Formula & Space group & System & Theory & V/N [A^3/atom] & measured \\
\hline
Gd2LaNi13C2 & P6/mmm & - & PBE+U & 13.1 & - \\
Ru & - & at 4 GPa & PET-OMat-S (machine-learned potential) & 13.6 & Ru (P63/mmc) at ambient pressure: volume 13.55 Å³/atom (diffraction) \\